Compound & Space group & System & Functional & Remark & Result & expt. \\
\hline
grattarolaite (Fe3PO7) & R3m & neutral Fe vacancy, 33-atom cell & DFT (PBE) & not the ground state & mean outward displacement of first-shell atoms from the defect site 0.351 Å; largest displacement of a host atom 0.627 Å & - \\
monoclinic Ni2Pd3VSi2Ge & Pm & - & SCAN & - & magnetic moment per atom 0.24 μ_B/atom & - \\
monoclinic Cd4Zn4S4Se3Te & Pm & - & r2SCAN+D4 & - & V/N 24.4 Å3/atom & - \\
TiO2 & P63/mmc & - & PET-MAD-S 1.6 (machine-learned potential) & - & V/N 24.2 Å3/atom & TiO2 (P42/mnm): volume = 10.39 Å³/atom (300 K, diffraction) \\
PdPtTe2 & P-3m1 & (11-20) surface, 6.3 Å film & PET-OMAD-S (machine-learned potential) & - & surface formation energy 0.57 J/m2 & - \\
tetragonal Ga3AsSb2 & I-4m2 & - & r2SCAN meta-GGA & - & lattice parameter a 4.235 Å; lattice parameter c 17.89 Å & - \\
monoclinic TeSe5 & C2 & - & DFT (PBEsol) & without LO-TO splitting & highest phonon wavenumber at q = 0 (without LO–TO splitting) 205 cm-1 & - \\
orthorhombic Fe3Mo3Ge2 & Pmmm & - & rSCAN & - & electronic density of states near the Fermi level (within about 0.4 eV) 0.639 states/eV per atom; degree of spin polarisation around EF -6.42 %; maximum local spin moment 2.788 μB & - \\
rhombohedral ordered CdSe0.2Te0.8 & R3m & - & DFT-LDA & doubtful: the gap is so narrow that the bands may be inverted & effective mass of electrons 0.04 m_e & - \\
rhombohedral ordered SnSe0.2Te0.8 & R-3m & - & PET-OMat-S (machine-learned potential) & - & bulk modulus K 40 GPa & - \\
rhombohedral Ge4Si3C & R3m & silicon-site tin (Sn_Si) (site 1 of 3), 1 of 12 replaced & DFT (PBEsol) & - & lattice parameter a 3.784 Å; lattice parameter c 37.44 Å; mean dopant–neighbour distance over the 4 closest atoms 2.521 Å; change in cell volume per atom 1.912 % & - \\
GaAlO3 & Cm & - & HSE06@PBE & - & theoretical max. energy gap near EF 4.671 eV; theoretical energy of the lowest unoccupied state relative to the highest occupied state 4.671 eV & GaAlO3 (alloy, R-3c): band gap = 6.45 eV (film, XPS energy-loss onset) \\